Simulation summary

Within r²SCAN, half-Heusler ZrIrSb is found to have a highest phonon frequency of 241 cm-1, a highest longitudinal phonon frequency at gamma of 225 cm-1, a mean phonon frequency of 159 cm-1, a Debye temperature of the mean phonon frequency of 305 K, a widest phonon gap of 12 cm-1 and a zero point energy of 29.5 meV/atom. In the lab, it shows a Debye temperature of 297 K (polycrystal, 97% dense, from elastic constants, from ultrasonic sound speeds).

PdO2 in #166 was studied in r2SCAN+rVV10, where its highest phonon frequency equals 640 cm-1, its highest longitudinal phonon frequency at gamma equals 640 cm-1, its mean phonon frequency equals 424 cm-1, its Debye temperature of the mean phonon frequency equals 813 K, its widest phonon gap equals 73 cm-1 and its zero point energy equals 78.8 meV/atom.

Within r2SCAN+rVV10, C6H4LiNO3 in C2/c is found to have a highest phonon frequency of 3223 cm-1, a mean phonon frequency of 979 cm-1, a Debye temperature of the mean phonon frequency of 1877 K, a widest phonon gap of 1478 cm-1, a zero point energy of 182.0 meV/atom and an isochoric specific heat at 298 K of 1.08 J/(g K).

orthorhombic KCaF3 in #62 was studied in r²SCAN, where its highest phonon frequency equals 487 cm-1, its highest longitudinal phonon frequency at gamma equals 487 cm-1, its mean phonon frequency equals 209 cm-1, its Debye temperature of the mean phonon frequency equals 401 K, its widest phonon gap equals 24 cm-1 and its zero point energy equals 38.8 meV/atom.

NaLaCoWO6 in P21 was studied in r2SCAN+U, where its highest phonon frequency equals 891 cm-1, its highest longitudinal phonon frequency at gamma equals 888 cm-1, its mean phonon frequency equals 322 cm-1, its Debye temperature of the mean phonon frequency equals 618 K, its widest phonon gap equals 25 cm-1 and its zero point energy equals 59.9 meV/atom.

ScInS3 in #36 was studied in r2SCAN+rVV10, where its highest phonon frequency equals 406 cm-1, its highest longitudinal phonon frequency at gamma equals 406 cm-1, its mean phonon frequency equals 209 cm-1, its Debye temperature of the mean phonon frequency equals 400 K, its widest phonon gap equals 0 cm-1 and its zero point energy equals 38.8 meV/atom.

Within r2SCAN+rVV10, RbMgScCl6 in #163 is found to have a highest phonon frequency of 391 cm-1, a highest longitudinal phonon frequency at gamma of 391 cm-1, a mean phonon frequency of 168 cm-1, a Debye temperature of the mean phonon frequency of 323 K, a widest phonon gap of 20 cm-1 and a zero point energy of 31.3 meV/atom.

Cu2Cr3TiS8 in R-3m was studied in r²SCAN, where its highest phonon frequency equals 394 cm-1, its mean phonon frequency equals 235 cm-1, its Debye temperature of the mean phonon frequency equals 451 K, its widest phonon gap equals 16 cm-1, its zero point energy equals 43.7 meV/atom and its isochoric specific heat at 298 K equals 0.528 J/(g K).

TiGeSb in #129 was studied in r²SCAN, where its highest phonon frequency equals 265 cm-1, its mean phonon frequency equals 172 cm-1, its Debye temperature of the mean phonon frequency equals 329 K, its widest phonon gap equals 10 cm-1, its zero point energy equals 31.9 meV/atom and its isochoric specific heat at 298 K equals 0.290 J/(g K).

Within r2SCAN+rVV10, LiCSO3F3 in #14 is found to have a highest phonon frequency of 1363 cm-1, a highest longitudinal phonon frequency at gamma of 1363 cm-1, a mean phonon frequency of 520 cm-1, a Debye temperature of the mean phonon frequency of 998 K, a widest phonon gap of 258 cm-1 and a zero point energy of 96.8 meV/atom.

YOF in #62 was studied in r²SCAN, where its highest phonon frequency equals 591 cm-1, its highest longitudinal phonon frequency at gamma equals 591 cm-1, its mean phonon frequency equals 302 cm-1, its Debye temperature of the mean phonon frequency equals 580 K, its widest phonon gap equals 43 cm-1 and its zero point energy equals 56.2 meV/atom.

Within r²SCAN, NdHo3S6 in #11 is found to have a highest phonon frequency of 353 cm-1, a highest longitudinal phonon frequency at gamma of 353 cm-1, a mean phonon frequency of 185 cm-1, a Debye temperature of the mean phonon frequency of 354 K, a widest phonon gap of 9 cm-1 and a zero point energy of 34.3 meV/atom.

PdAuF6 in #14 was studied in r2SCAN+rVV10, where its highest phonon frequency equals 625 cm-1, its highest longitudinal phonon frequency at gamma equals 625 cm-1, its mean phonon frequency equals 277 cm-1, its Debye temperature of the mean phonon frequency equals 531 K, its widest phonon gap equals 69 cm-1 and its zero point energy equals 51.4 meV/atom.

Within r²SCAN, Nb4Co4Si7 in #139 is found to have a highest phonon frequency of 470 cm-1, a mean phonon frequency of 270 cm-1, a Debye temperature of the mean phonon frequency of 517 K, a widest phonon gap of 0 cm-1, a zero point energy of 50.1 meV/atom and an isochoric specific heat at 298 K of 0.400 J/(g K).

Ag3AsSe4 in #121 was studied in r2SCAN+rVV10 (remark: has imaginary modes; may be too low, without LO-TO splitting), where its highest phonon frequency equals 264 cm-1.

Within r2SCAN+rVV10, Bi5Al3Cl12 in #167 is found to have a highest phonon frequency of 520 cm-1, a highest longitudinal phonon frequency at gamma of 520 cm-1, a mean phonon frequency of 167 cm-1, a Debye temperature of the mean phonon frequency of 321 K, a widest phonon gap of 153 cm-1 and a zero point energy of 31.1 meV/atom.

Within r²SCAN, SrSbO2Cl in #63 is found to have a highest phonon frequency of 636 cm-1, a highest longitudinal phonon frequency at gamma of 636 cm-1, a mean phonon frequency of 252 cm-1, a Debye temperature of the mean phonon frequency of 483 K, a widest phonon gap of 0 cm-1 and a zero point energy of 46.9 meV/atom.

Within r²SCAN, YRh2Si2 in #139 is found to have a highest phonon frequency of 443 cm-1, a mean phonon frequency of 233 cm-1, a Debye temperature of the mean phonon frequency of 446 K, a widest phonon gap of 96 cm-1, a zero point energy of 43.3 meV/atom and an isochoric specific heat at 298 K of 0.316 J/(g K).

FeIr2 in #63 was studied in r²SCAN, where its highest phonon frequency equals 245 cm-1, its mean phonon frequency equals 156 cm-1, its Debye temperature of the mean phonon frequency equals 300 K, its widest phonon gap equals 0 cm-1, its zero point energy equals 29.1 meV/atom and its isochoric specific heat at 298 K equals 0.161 J/(g K).

Within r²SCAN, AgCu3V4O12 in #204 (remark: has imaginary modes; may be too low, without LO-TO splitting) is found to have a highest phonon frequency of 630 cm-1.

ZnBeS2 in Cm was studied in r²SCAN, where its highest phonon frequency equals 607 cm-1, its highest longitudinal phonon frequency at gamma equals 607 cm-1, its mean phonon frequency equals 302 cm-1, its Debye temperature of the mean phonon frequency equals 580 K, its widest phonon gap equals 78 cm-1 and its zero point energy equals 56.2 meV/atom.

Within r2SCAN+rVV10, HgBeTe2 in #26 is found to have a highest phonon frequency of 479 cm-1, a highest longitudinal phonon frequency at gamma of 479 cm-1, a mean phonon frequency of 174 cm-1, a Debye temperature of the mean phonon frequency of 333 K, a widest phonon gap of 211 cm-1 and a zero point energy of 32.3 meV/atom.

CuCr3O8 in C2/m was studied in r2SCAN+U, where its highest phonon frequency equals 971 cm-1, its highest longitudinal phonon frequency at gamma equals 958 cm-1, its mean phonon frequency equals 404 cm-1, its Debye temperature of the mean phonon frequency equals 775 K, its widest phonon gap equals 245 cm-1 and its zero point energy equals 75.1 meV/atom.

Within r2SCAN+U, Ce(CO3)F in P-62c is found to have a highest phonon frequency of 1569 cm-1, a mean phonon frequency of 490 cm-1, a Debye temperature of the mean phonon frequency of 940 K, a widest phonon gap of 304 cm-1, a zero point energy of 91.1 meV/atom and an isochoric specific heat at 298 K of 0.464 J/(g K).

Within r2SCAN+rVV10, PdSeO3 in #11 is found to have a highest phonon frequency of 807 cm-1, a highest longitudinal phonon frequency at gamma of 807 cm-1, a mean phonon frequency of 369 cm-1, a Debye temperature of the mean phonon frequency of 707 K, a widest phonon gap of 60 cm-1 and a zero point energy of 68.5 meV/atom.

Within r²SCAN, ZnGa2Se4 in P-42m is found to have a highest phonon frequency of 293 cm-1, a highest longitudinal phonon frequency at gamma of 292 cm-1, a mean phonon frequency of 159 cm-1, a Debye temperature of the mean phonon frequency of 305 K, a widest phonon gap of 0 cm-1 and a zero point energy of 29.6 meV/atom.

Within r²SCAN, Ba3TiSn2O9 in P-3m1 is found to have a highest phonon frequency of 756 cm-1, a highest longitudinal phonon frequency at gamma of 752 cm-1, a mean phonon frequency of 301 cm-1, a Debye temperature of the mean phonon frequency of 577 K, a widest phonon gap of 89 cm-1 and a zero point energy of 55.9 meV/atom.

orthorhombic MnCoGe was studied in r²SCAN, where its highest phonon frequency equals 317 cm-1, its mean phonon frequency equals 199 cm-1, its Debye temperature of the mean phonon frequency equals 382 K, its widest phonon gap equals 0 cm-1, its zero point energy equals 37.0 meV/atom and its isochoric specific heat at 298 K equals 0.369 J/(g K).

Within r²SCAN, WO3 in #14 is found to have a highest phonon frequency of 1072 cm-1, a mean phonon frequency of 405 cm-1, a Debye temperature of the mean phonon frequency of 776 K, a widest phonon gap of 144 cm-1, a zero point energy of 75.3 meV/atom and an isochoric specific heat at 298 K of 0.312 J/(g K). As measured, WO3 (phase not stated) has a Debye temperature of 380 K (1 to 55 K, calorimetric, heat capacity).

BaSb2O4 in #12 was studied in r2SCAN+rVV10, where its highest phonon frequency equals 740 cm-1, its highest longitudinal phonon frequency at gamma equals 740 cm-1, its mean phonon frequency equals 281 cm-1, its Debye temperature of the mean phonon frequency equals 540 K, its widest phonon gap equals 52 cm-1 and its zero point energy equals 52.3 meV/atom.

SrZrGeO5 in C2/c was studied in r²SCAN, where its highest phonon frequency equals 859 cm-1, its mean phonon frequency equals 353 cm-1, its Debye temperature of the mean phonon frequency equals 677 K, its widest phonon gap equals 47 cm-1, its zero point energy equals 65.6 meV/atom and its isochoric specific heat at 298 K equals 0.462 J/(g K).

PdIn6Ga2O8 in #225 was studied in r²SCAN, where its highest phonon frequency equals 629 cm-1, its mean phonon frequency equals 284 cm-1, its Debye temperature of the mean phonon frequency equals 545 K, its widest phonon gap equals 14 cm-1, its zero point energy equals 52.8 meV/atom and its isochoric specific heat at 298 K equals 0.333 J/(g K).